As measured, ZrO2 (Fm-3m) at ambient pressure has a volume of 10.99 Å³/atom (diffraction). SevenNet-0 (machine-learned potential) predicts that c-ZrO2 (at 5 GPa) has a volume of 11.1 Å³ per atom. PBE predicts that GaAlSb2 (Cm, monoclinic) (ε = +3% along [010], all other strain components zero) has an energy relative to the unstrained cell of 6.873 meV/atom and a uniaxial stress, positive in tension of 2.534 GPa. When unstrained BiAsO4 (tetrarooseveltite, scheelite type, I41/a) is measured, a = 5.085, c = 11.69 Å and the density is 7.64 g/cm³ (from X-ray cell). PBE gives tetrarooseveltite (BiAsO4) ((001) plane strained biaxially by +2%) a lattice constant a of 5.262 Å, a lattice constant c of 11.62 Å, a density of 7.181 g/cm³, a mean distance to the nearest neighbour of 1.866 Å, a shortest distance from Bi to its first shell of neighbours of 2.487 Å and a longest distance from Bi to its first shell of neighbours of 2.520 Å. PBEsol gives anatase-type SnO2 (at the lattice parameters of ZrO2) a lowest optical phonon at the zone centre (negative if imaginary) of 145.5 cm⁻¹.